Compound & Symmetry & Case & Theory & Remark & Result & experiment \\
\hline
monoclinic ZrMo$_{2}$O$_{8}$ & C2/c, no. 15 & -0.75% [001] uniaxial strain & r2SCAN+rVV10 & - & volume 12.8 Å³/atom & unstrained ZrMo2O8 (C2/c): volume = 13.00 Å³/atom (diffraction) \\
Ba2SrPbTe3S & Pm & - & PBEsol & - & bulk modulus 34 GPa & - \\
MgPtPdSn & Pmmm, no. 47 & - & MACE-MPA-0 (machine-learned potential) & - & shear modulus (Hill average) 26.53 GPa; Young's modulus (Hill average) 73.51 GPa; Poisson's ratio (Hill average) 0.385; longitudinal speed of sound in a polycrystal 3.635 km/s; transverse speed of sound in a polycrystal 1.570 km/s; elastic Debye temperature 204.8 K & - \\
Ba$_{2}$STe & P4/mmm, no. 123 & - & PET-OMat-S (machine-learned potential) & - & volume 39.5 Å³/atom & - \\
Sr$_{4}$Zn$_{3}$HgAs$_{4}$ & P1, no. 1 & - & HSE06 & - & mean electron effective mass 0.36 m_e & - \\
FeNi$_{2}$Te$_{4}$ & C2/m, no. 12 & under biaxial strain of +3% in the (001) plane & PBEsol+DMFT & - & largest lasting moment of a d shell in the paramagnet 1.050 μB; largest instantaneous moment of a d shell 1.961 μB; mass enhancement of the quasiparticles 1.754 & - \\
ZrSn$_{2}$S$_{4}$Se$_{2}$ & Cm, no. 8 & +1.5% biaxial (010) strain at constant perpendicular cell length & HSE06+D3(BJ) & without LO-TO splitting & highest zone-center phonon frequency 335 cm-1 & - \\
CsAcTe$_{2}$ & R$\bar{3}$m, no. 166 & - & PET-MAD-S 1.6 (machine-learned potential) & - & volume 45.3 Å³/atom & - \\
FeRhCo4 & Amm2 & - & vdW-DF-C09 & - & density of states within about 0.2 eV of the Fermi level 1.496 states/eV per atom; spin polarisation near the Fermi level -0.60 %; largest spin moment on one atom 2.515 μB & - \\
V2Sn & I4/mmm & +2% biaxial strain in the (100) plane & GAM & without LO-TO splitting & highest zone-center phonon frequency 299 cm-1 & - \\
TiRu2AgAl2 & Cmmm & - & WC & - & density of states within about 0.2 eV of the Fermi level 0.561 states/eV per atom & - \\
LaMnPb & P4/nmm & - & WC & not the ground state & density of states within about 0.2 eV of the Fermi level 0.850 states/eV per atom; spin polarisation near the Fermi level -38.53 %; largest spin moment on one atom 3.674 μB & - \\
MoMnAl & I4mm & - & PBEsol & without LO-TO splitting & highest zone-center phonon frequency 372 cm-1 & - \\
Rb3K3TeS2Se3 & R3 & +1.5% uniaxial strain along [1-100] & PET-OMat-S (machine-learned potential) & - & volume 38.6 Å³/atom & - \\
Cd5S3Te2 & Imm2 & - & r²SCAN & - & formation energy -0.69 eV/atom & - \\
TiNi2Si & P63/mmc & on the lattice of ScNi2Si & r²SCAN & - & phonon-limited resistivity at 300 K 61.0 μΩ cm & - \\
RuCu8 & I4/mmm & - & GFN1-xTB (tight binding) & - & volume 14.0 Å³/atom & - \\
Zr$_{2}$CrN & R$\bar{3}$m, no. 166 & - & r2SCAN-L & - & density of states within about 0.2 eV of the Fermi level 0.873 states/eV per atom; mean Fermi velocity 2.732 10⁵ m/s; spin polarisation near the Fermi level -6.40 %; largest spin moment on one atom 3.581 μB & - \\
GaN & - & +3% biaxial (11$\bar{2}$0) strain at constant perpendicular cell length & WC & - & computed band gap 1.34 eV & unstrained GaN (hexagonal, P63mc): band gap = 3.5 eV (0 K) \\
ZrAuCuIn & F$\bar{4}$3m, no. 216 & - & PET-MAD-S 1.6 (machine-learned potential) & - & bulk modulus 119 GPa & - \\
Sr$_{2}$Ir$_{2}$ZnCd$_{3}$ & Pm, no. 6 & - & HSE06 & - & formation energy -0.17 eV/atom & - \\
MoRu$_{2}$Si & P4/mmm, no. 123 & - & WC & doubtful: it includes the strain energy of another functional's geometry & formation energy -0.38 eV/atom & - \\
LaRh$_{2}$Si$_{2}$N & I4/mmm, no. 139 & - & OFR2 & - & density of states within about 0.2 eV of the Fermi level 0.363 states/eV per atom & - \\
EuPd$_{2}$Pt$_{2}$Ag & Imm2, no. 44 & - & PBEsol & - & formation energy -0.49 eV/atom & - \\
VCdBr$_{4}$ & C2/m, no. 12 & - & r2SCAN+rVV10 & - & net magnetic moment 0.50 μB/atom & - \\
HfMo$_{3}$Se$_{2}$Te$_{6}$ & P3m1, no. 156 & - & r2SCAN+rVV10 & - & lattice constant a 3.565 Å; lattice constant c 27.76 Å; density 7.552 g/cm³; mean distance to the nearest neighbour 2.697 Å & - \\
CdZn$_{2}$Se$_{3}$ & P3m1, no. 156 & P = 3 GPa & PBEsol & without LO-TO splitting & highest zone-center phonon frequency 242 cm-1 & - \\
Fe$_{4}$Al$_{3}$ & I4/mmm, no. 139 & +1.5% [001] uniaxial strain & r²SCAN & - & volume 12.8 Å³/atom & - \\
Ca$_{3}$SSe$_{2}$ & Immm, no. 71 & - & PET-OMat-S (machine-learned potential) & - & bulk modulus 50 GPa & - \\
Nb2NiSi2 & P4/mbm & - & r2SCAN-L & - & formation energy -0.49 eV/atom & - \\
Na$_{2}$YInO$_{4}$ & P2/m, no. 10 & - & HSE06 & - & computed band gap 4.12 eV & - \\
In3N2As & I-4m2 & - & r²SCAN & - & density of states within about 0.2 eV of the Fermi level 0.145 states/eV per atom & - \\